First-principles data

| crystal | space group | method | result | measured |
|---|---|---|---|---|
| orthorhombic Ag2Se | Cmcm, #63 | r2SCAN meta-GGA | field gradient Vzz (Se) 8.59 ×10²¹ V/m²; field gradient's asymmetry (Se) 0.25 | - |
| cubic CrTeS | F-43m, #216 | r2SCAN meta-GGA | field gradient Vzz (Cr) -1.89 ×10²¹ V/m²; field gradient's asymmetry (Cr) 0.16; quadrupole coupling size (Cr) 6.87 MHz; highest NQR line (Cr) 3.45 MHz; field gradient Vzz (Te) 18.2 ×10²¹ V/m²; field gradient's asymmetry (Te) 0.10 | - |
| monoclinic LaCeN2I | P2_1/m, #11 | r2SCAN+rVV10 | field gradient Vzz (I) -5.69 ×10²¹ V/m²; field gradient's asymmetry (I) 1; quadrupole coupling size (I) 94.7 MHz; highest NQR line (I) 25.1 MHz | - |
| tetragonal scheelite BiVO4 | - | r2SCAN meta-GGA | field gradient Vzz (Bi) 0.77 ×10²¹ V/m²; field gradient's asymmetry (Bi) 0.01; quadrupole coupling size (Bi) 7.88 MHz; highest NQR line (Bi) 1.31 MHz; field gradient Vzz (V) 4.23 ×10²¹ V/m²; field gradient's asymmetry (V) 0.00 | BiVO4 (C2/c): field gradient asymmetry = 0.38 (for V, by solid-state ⁵¹V NMR, on a polycrystal) |